Computed values

| formula | space group | case | theory | remark | max. atomic spin moment ms [Bohr magnetons] | experiment |
|---|---|---|---|---|---|---|
| monoclinic WNiO4 | - | - | optPBE-vdW | not the ground state | 1.548 | ordered moment = 2.25 μB (for Ni, by neutron diffraction, on a single crystal) |
| ScInCrF6 | C2 | (100) surface, 5.8 Å film | PBEsol+U | - | 3.771 | - |